Computed values

hexagonal ordered W0.5Mo0.5S2 (P-6m2), -3% uniaxial deformation along [11-20]
functional: BEEF-vdW
computed band gap: 1.31 eV
measured: unstrained W0.5Mo0.5S2 (alloy, P63/mmc): band gap = 1.4 eV (photoluminescence at ambient conditions)

rhombohedral ScAlPAs (R3m), (11-20)-plane biaxial strain: -1%
functional: r2SCAN+D3(BJ)-ATM
computed band gap: 1.20 eV

chalcopyrite ZnGeAs2, (001)-plane biaxial strain: +3.6%
functional: LAK
computed band gap: 0.57 eV
measured: unstrained ZnGeAs2 (chalcopyrite, I-42d): band gap = 1.15 eV (at Γ)

BeZnS2 (P-4m2), +3% biaxial strain in the (001) plane, other dimensions held
functional: HSE
computed band gap: 4.21 eV

Sc3Se2S (Cmcm)
functional: HSE
computed band gap: 0.00 eV

rhombohedral ordered Al1.5In0.5S3 (R3), using the Sc3InS6 cell parameters
functional: DFT-LDA
computed band gap: 1.11 eV

rhombohedral Al6GaP4As3 (R3m)
functional: AK13
computed band gap: 2.34 eV

cubic ZrAu2Al (Fm-3m)
functional: SCAN
computed band gap: 0.00 eV

tetragonal Sc2TiAuC (P4/mmm), under an applied pressure of 4 GPa
functional: HSE
computed band gap: 0.00 eV

orthorhombic NbTaAl (Imma)
functional: HSEsol
computed band gap: 0.00 eV

cubic MnAl (Pm-3m), biaxially strained by +2% in the (111) plane, cell otherwise fixed
functional: r2SCAN+SOC
computed band gap: 0.00 eV

CaB2TiO6 (R-3c)
functional: HISS+SOC
computed band gap: 5.98 eV

hexagonal AuPt (P-6m2)
functional: N12
computed band gap: 0.00 eV
measured: Au0.5Pt0.5 (alloy): band gap = 0 eV (metallic, no gap)

orthorhombic Sr2SnO4 (Cmce), (100)-plane biaxial strain: -2%
functional: HSE
computed band gap: 4.89 eV
measured: unstrained Sr2SnO4 (Cmce): optical gap = 4.6 eV (roughly, at an unstated temperature, by optical absorption)

monoclinic Sn2Cd3S2Te3 (C2/m), using the Sn2Ge3S2Te3 cell parameters
functional: HSE
computed band gap: 0.00 eV

HfPb3O8 (Immm)
functional: PBEsol0
computed band gap: 2.28 eV

CsNa2RhCl6 (R-3)
functional: HSE
computed band gap: 3.72 eV

rhombohedral VTi2Se6 (R-3)
functional: rVV10
computed band gap: 0.00 eV

tetragonal Sc2Ag3 (I4/mmm), under an applied pressure of 2.5 GPa
functional: r²SCAN
computed band gap: 0.00 eV

orthorhombic BaCaZnTe3 (Cmcm), shear strain of +2.25% between the [001] and [100] directions
functional: mBJ
computed band gap: 1.97 eV

monoclinic CoPt3 (C2/m), (001)-plane biaxial strain: +3.6%
functional: HSE12s
computed band gap: 0.00 eV

rhombohedral CuGaW2O6 (R3), biaxially strained by +1.6% in the (0001) plane, cell otherwise fixed
functional: HSE
computed band gap: 0.00 eV

tetragonal YHfZr2N (P4/mmm)
functional: HSE
computed band gap: 0.00 eV

ScTaO4 (P21/c)
functional: HSE12
computed band gap: 4.59 eV

monoclinic Ca2MgN2 (C2/m), (001)-plane biaxial strain: -0.5%
functional: r2SCANh
computed band gap: 1.20 eV

cubic Rb2ScAgCl6 (Fm-3m)
functional: SCAN0
computed band gap: 5.97 eV

alpha-Ti, uniaxial strain ∥ [1-100]: -2.4%, transverse dimensions constant
functional: HSE
computed band gap: 0.00 eV
measured: unstrained Ti (P63/mmc): band gap = 0 eV (a metal, no gap)

La3CoSn (Pm-3m), +1.6% biaxial strain in the (111) plane
functional: HISS+SOC
computed band gap: 0.00 eV

orthorhombic Sc3Ru2Pt (Cmmm), using the Sc3Ru2Ni cell parameters
functional: GGA-PBEsol
computed band gap: 0.00 eV

tetragonal Li2Au2TiS4 (I-42m)
functional: DD-r2SCANH
computed band gap: 2.10 eV

rhombohedral Ti2Fe3P2 (R3m)
functional: TASK
computed band gap: 1.13 eV

tetragonal Hf2Ti2O (P4/mmm), +1% uniaxial deformation along [110]
functional: HSE
computed band gap: 0.00 eV